First-principles data

Q: What does r²SCAN+rVV10 give for IrIn31Sb32 (Cm)?
A: The average volume per atom is 34.4 Å3/atom.

Task: estimate the HSE result for LiAgSc2Se2S2 (R-3m).
Answer: average volume per atom 20.0 Å3/atom

Task: estimate the r²SCAN result for RaPd2Sn (Pmmn).
Answer: average volume per atom 27.1 Å3/atom

Task: estimate the r²SCAN result for Ni2P (dinickel phosphide) (P-62m).
Answer: average volume per atom 10.9 Å3/atom
When it is measured, the volume is 11.17 Å³/atom (diffraction).

Task: estimate the r²SCAN+rVV10 result for Ta4SeS (P4mm).
Answer: average volume per atom 17.9 Å3/atom

Q: What does GGA-PBEsol give for Ti2GaAl4Ge (Cmmm)?
A: The average volume per atom is 15.4 Å3/atom.

Task: estimate the r²SCAN result for ZrCu2P2 (P-3m1).
Answer: average volume per atom 15.4 Å3/atom

Task: estimate the r²SCAN result for Pt2Ge5 (C2/c).
Answer: average volume per atom 17.8 Å3/atom

Task: estimate the r²SCAN result for Sc5AsSe4 (Immm).
Answer: average volume per atom 20.4 Å3/atom

Q: What does r²SCAN give for CoScCrO4 (P4_122)?
A: The average volume per atom is 11.0 Å3/atom.

Q: What does r²SCAN give for HfPt4 (I4/m)?
A: The average volume per atom is 16.1 Å3/atom.

Task: estimate the r²SCAN+U result for PbV2O7 (Pa-3).
Answer: average volume per atom 18.0 Å3/atom

Task: estimate the r²SCAN result for Li2Y14IrO14I18Cl (P-1).
Answer: average volume per atom 26.0 Å3/atom

Q: What does r²SCAN+rVV10 give for SrCaS2 (R-3m)?
A: The average volume per atom is 25.0 Å3/atom.

Task: estimate the GGA-PBEsol result for NaSc5Ir4Au2 (P4/mmm).
Answer: average volume per atom 17.4 Å3/atom

Task: estimate the r²SCAN+rVV10 result for Sn2Nb2O7 (P-1).
Answer: average volume per atom 14.2 Å3/atom